Computed values

PBE+D3(BJ) run on TaMoS4 in #187, +1% biaxial strain in the (0001) plane finished: average volume per atom = 18.3 A^3/atom
PBE+D3(BJ) run on PbZrN2 in #156 finished: average volume per atom = 19.6 A^3/atom
PET-MAD-S 1.6 (machine-learned potential) run on Sr2ZrNbO6 in #123 finished: average volume per atom = 13.7 A^3/atom
PBE+D3(BJ) run on purple plague (AuAl2), +1.6% uniaxial strain along [001] finished: average volume per atom = 18.1 A^3/atom; vs observed: unstrained AuAl2 (Fm-3m): volume 18.00 Å³/atom (diffraction)
LDA run on Ni2AuSn in #123 finished: average volume per atom = 13.9 A^3/atom
PBE run on Hf7ZrC8 in #12, at 10 GPa finished: average volume per atom = 12.2 A^3/atom
PBE run on GeSi5C6 in #157, +0.5% biaxial strain in the (10-10) plane finished: average volume per atom = 10.9 A^3/atom
PBEsol run on In2AsSb in #115 finished: average volume per atom = 31.4 A^3/atom
PBE run on W3Ru in Pm-3n finished: average volume per atom = 15.5 A^3/atom
PBE run on cubic perovskite BaZrO3 finished: average volume per atom = 15.1 A^3/atom; vs observed: volume 14.73 Å³/atom (diffraction)
PBE run on AgCoAsCl in R3m finished: average volume per atom = 18.2 A^3/atom
PET-OMat-S (machine-learned potential) run on In2Ga4As5Sb in #156 finished: average volume per atom = 26.8 A^3/atom
PBE run on NbW4C5 in #187 finished: average volume per atom = 10.6 A^3/atom
PET-OMat-S (machine-learned potential) run on Pt2Ni2GeSi3 in Pm, -1.6% biaxial strain in the (001) plane finished: average volume per atom = 13.9 A^3/atom
PBE run on SnPbSeTe in P4/mmm finished: average volume per atom = 31.9 A^3/atom
PBEsol run on Sc2AlN3 in #71, -3% biaxial strain in the (001) plane finished: average volume per atom = 9.9 A^3/atom
PBEsol run on AgGaSSe in #6 finished: average volume per atom = 18.8 A^3/atom
PBE run on layered LiNiO2 in R-3m finished: average volume per atom = 8.6 A^3/atom
PET-OMat-S (machine-learned potential) run on WN2 in #194, +2.4% uniaxial strain along [0001] finished: average volume per atom = 9.8 A^3/atom; vs observed: unstrained WN2 (R-3m): volume 13.18 Å³/atom (diffraction)
PBEsol run on Li2CuO2 in #71 finished: average volume per atom = 9.7 A^3/atom; vs observed: volume 9.80 Å³/atom (diffraction)
SevenNet-l3i5 (machine-learned potential) run on InGaAlAs3 in #8, -0.5% uniaxial strain along [001] finished: average volume per atom = 25.6 A^3/atom
PET-OMat-S (machine-learned potential) run on Ti2CN in Pmm2, -0.8% uniaxial strain along [010] finished: average volume per atom = 10.2 A^3/atom
r²SCAN run on fcc Ni finished: average volume per atom = 10.5 A^3/atom; vs observed: volume 10.94 Å³/atom (diffraction)
PET-MAD-S 1.6 (machine-learned potential) run on Cd3Zn5S8 in #156 finished: average volume per atom = 21.6 A^3/atom
SevenNet-l3i5 (machine-learned potential) run on BAlNP in #160, +2% biaxial strain in the (0001) plane finished: average volume per atom = 11.8 A^3/atom
EAM (force field) run on Fe2Co3Pd3 in #69 finished: average volume per atom = 12.8 A^3/atom
rev-vdW-DF2 run on SnGeO2 in Cm finished: average volume per atom = 16.6 A^3/atom
PET-OMAD-S (machine-learned potential) run on GaIn4As5 in Cm finished: average volume per atom = 27.1 A^3/atom
MACE-MPA-0+D3(BJ) (machine-learned potential) run on orthorhombic KNbO3, started as Pm finished: average volume per atom = 13.4 A^3/atom; vs observed: volume 12.94 Å³/atom (diffraction)
r²SCAN run on Sb2Hf2O7 in #227 finished: average volume per atom = 13.3 A^3/atom
r²SCAN run on PbCd4S5 in C2/m finished: average volume per atom = 21.4 A^3/atom
MACE-MPA-0 (machine-learned potential) run on BaSrZr2O6 in #38 finished: average volume per atom = 15.0 A^3/atom